zirconium nickel phosphide (ZrNi2P2) [I4/mmm] | HSEsol (remark: without LO-TO splitting) | highest-frequency Γ mode without LO–TO splitting: 501 cm-1
Nb3Au intermetallic [Pm-3n] | vdW-DF3-opt2 | mean density of states in a window of roughly ±0.2 eV centred on EF: 1.421 states/eV per atom
ErMnCo4 intermetallic [F-43m] | PET-OMat-S (machine-learned potential) | ΔEf: -0.12 eV atom⁻¹
indium tin sulfide (In2SnS) [I-42d], (001) in-plane biaxial strain of -1.5% | r²SCAN | volume per atom: 30.6 Å3/atom
SnGe3STe3 [Pm] | optB88-vdW | ΔEf: -0.25 eV atom⁻¹
RuAuBi2O6 [R3] | HSEsol | total magnetic moment per atom: 0.30 Bohr magnetons per atom
ordered ZrS1.5Se0.5 [P-3m1] | r²SCAN | directional harmonic mean hole mass ⟨1/mh*⟩⁻¹: 0.728 m_e
Zn2CsBO3Cl2 [R32], (0001) in-plane biaxial strain of -1.5% | PBEsol | E_strain: 3.110 meV/atom | ⟨σ∥⟩ (tension positive): -1.453 GPa
InAl5 intermetallic [P4/mmm] | PBEsol | lowest optical phonon frequency at Γ (imaginary shown as negative): 35.42 cm-1 | phonon contribution to the basal-plane electrical resistivity at room temperature: 4.053 μΩ·cm | phonon resistivity ρph parallel to c at room temperature: 5.283 μΩ·cm | total EPC strength λ: 0.581 | electron mean free path λ (300 K): 13.27 nm
magnesium tetraphosphide (MgP4) [P21/c], pressure: 10 GPa | PBEsol | volume per atom: 17.1 Å3/atom [lab value: MgP4 (P21/c) at ambient pressure: volume = 19.46 Å³/atom (diffraction)]
Si4C3Ge [Pmm2], (001) in-plane biaxial strain of +2% | r²SCAN | mean density of states in a window of roughly ±0.2 eV centred on EF: 0.090 states/eV per atom | ⟨σ∥⟩ (tension positive): 5.161 GPa
B2 barium telluride, (001) in-plane biaxial strain of -0.5% | vdW-DF-cx | computed E_gap: 0.78 eV
AgNCO [Cmcm] | rSCAN (remark: doubtful: it includes the strain energy of another functional's geometry) | ΔEf: 0.33 eV atom⁻¹
rubidium potassium cadmium arsenide (RbKCd2As2) [P-3m1] | PBEsol | ΔEf: -0.37 eV atom⁻¹
magnesium tin oxide (Mg2Sn3O8) [C2/m] | PBEsol | mean electronic dielectric constant ε∞: 3.765 | long-wavelength refractive index n∞ averaged over polarisation directions: 1.940
TiHf3Se5Te3 [P3m1], pressure: 4 GPa | rVV10 (remark: without LO-TO splitting) | highest-frequency Γ mode without LO–TO splitting: 274 cm-1